[BEEF-vdW] AgCuHgPbSe4 in I-4: average volume per atom = 29 Å³/atom
[PET-OMat-S (machine-learned potential)] Sc3Ru2Pt in Cmmm: modulus of rigidity (Hill average) = 61.36 GPa, Hill-averaged Young's modulus = 161.2 GPa, Poisson's ratio (Hill) = 0.314, longitudinal sound speed in the polycrystalline material = 5.088 km s⁻¹, shear sound speed (polycrystalline) = 2.652 km s⁻¹, elastic-constant Debye temperature T_D = 344.4 K
[HSE06+D3(BJ)] TaWV₂S₈ in Pmm2, #25, +2.4% biaxial strain parallel to (010), zero out-of-plane strain: calculated band-gap energy = 0.0 eV
[PBEsol] wurtz-kesterite Ag₂ZnSiS₄: average volume per atom = 20 Å³/atom
[SevenNet-l3i5 (machine-learned potential)] ZrGeO4 in Cmmm, -1.5% uniaxial strain along [100]: strain energy E_s = 2.474 meV atom⁻¹, σ_uniaxial (tensile > 0) = -4.569 GPa
[r2SCAN] Cs2AcLaTeS3 in Pm: D_calc = 4.823 g/cm³, ⟨d_NN⟩ = 3.137 Å, lattice constant a = 7.806 Å, unit cell dimension b = 4.516 Å, lattice parameter c = 8.776 Å, angle β between the conventional lattice vectors a and c = 107.8 degrees
[r2SCAN] ordered AgAlS₀.₅Se₁.₅ in C2, #5: calculated band-gap energy = 2.0 eV
[PBEsol] NaSrSeCl in R3m, #160: average volume per atom = 27 Å³/atom
[r2SCAN+rVV10] Ag2ZnSiSe4 in I-4: average electron effective mass = 0.13 mₑ
[SevenNet-0 (machine-learned potential)] Cu₃Sn in Pm-3m, #221: E_form = 0.0 eV/atom [measured: Cu3Sn (phase not stated): formation enthalpy -8 kcal/mol]
[r2SCAN] NaCrTiS₄ in Cm, #8: maximum atom-resolved spin moment = 2.817 μB
[LDA] ordered In₀.₅Al₀.₅N in Pmm2, #25: average volume per atom = 12 Å³/atom
[HSE06+D3(BJ)] ReMoS₃Te in P3m1, #156, pressure: 6 GPa (remark: without LO-TO splitting): highest optical phonon frequency at Γ = 500 cm⁻¹
[LDA] ordered In₁.₅Al₀.₅Se₃ in Cm, #8: average volume per atom = 25 Å³/atom
[OFR2] MnCrB2 in Amm2: average volume per atom = 8 Å³/atom
[PET-MAD-S 1.6 (machine-learned potential)] Pb₃S₂Se in P-3m1, #164: E_form = -0.7 eV/atom
[HSE06] ordered K₃CuI₀.₅Br₁.₅ in C2, #5: average volume per atom = 40 Å³/atom
[r2SCAN] ScPt₂ in I4/mmm, #139: ρ_0λ within the basal plane = 16.55 10⁻¹⁶ Ω m², (ρλ)_c = 8.369 10⁻¹⁶ Ω m²
[PBEsol+U] FrAgO₂ in Cmcm, #63: modulus of rigidity (Hill average) = 10.38 GPa, Hill-averaged Young's modulus = 27.75 GPa, maximum phonon frequency at Γ (simulation cell) = 581.7 cm⁻¹, Poisson's ratio (Hill) = 0.337, longitudinal sound speed in the polycrystalline material = 2.629 km s⁻¹, shear sound speed (polycrystalline) = 1.304 km s⁻¹
[HSE06] Cs₂MgPbSeS₃ in Cm, #8: average volume per atom = 32 Å³/atom
[HSE06] Fe₄Ga₃ in I4/mmm, #139: calculated band-gap energy = 0.0 eV
[SevenNet-0 (machine-learned potential)] CoNi₂Ga₃ in P4/mmm, #123, pressure: 8 GPa: minimum optical phonon frequency ω_min at the Γ point (imaginary modes negative) = 106.4 cm⁻¹
[HSE12s] Y₂TiInN in P4/mmm, #123: calculated band-gap energy = 0.0 eV
[LDA] Zr3PtPd2Al3 in P-62m: density of states within about 0.2 eV of the Fermi energy = 0.725 states/eV per atom
[rev-vdW-DF2] MgCl₂ in P6₃mc, #186: minimum optical phonon frequency ω_min at the Γ point (imaginary modes negative) = 32.94 cm⁻¹, Tr(κ_L)/3 at 300 K = 6.414 W/(m K), lattice contribution to the thermal conductivity normal to the c axis at 300 K = 9.140 W/(m K), average lattice thermal conductivity of the isotopically pure crystal at 300 K = 6.556 W/(m K)
[HSE06] Zr2Ni2Sn in Cmmm (remark: without LO-TO splitting): highest optical phonon frequency at Γ = 250 cm⁻¹
[EAM (force field)] TiTaWPt in F-43m, #216: minimum optical phonon frequency ω_min at the Γ point (imaginary modes negative) = 127.0 cm⁻¹
[r2SCAN] Al2TeSe4 in I4/m, -1% uniaxial strain along [110] (remark: without LO-TO splitting): highest optical phonon frequency at Γ = 417 cm⁻¹
[HSE06+D3(BJ)] SbP3O4F4 in P1: calculated lowest direct band-gap energy E_dir = 4.840 eV, hole effective mass (harmonic mean over directions) = 2.223 mₑ, modulus of rigidity (Hill average) = 8.73 GPa, Hill-averaged Young's modulus = 21.98 GPa, Poisson's ratio (Hill) = 0.259
[PBEsol+D3] cubic BAs in F-43m, #216, -1.5% axial strain in the [001] direction: calculated lowest direct band-gap energy E_dir = 3.153 eV [measured: unstrained BAs (zinc blende, F-43m): smallest direct gap 4.12 eV (300 K, spectroscopic ellipsometry)]
[HISS] TaTi2Ru in P4/mmm: density of states within about 0.2 eV of the Fermi energy = 0.707 states/eV per atom, average v_F = 4.287 10⁵ m/s
[HSE06] TiTe in Pnma, #62: calculated band-gap energy = 0.0 eV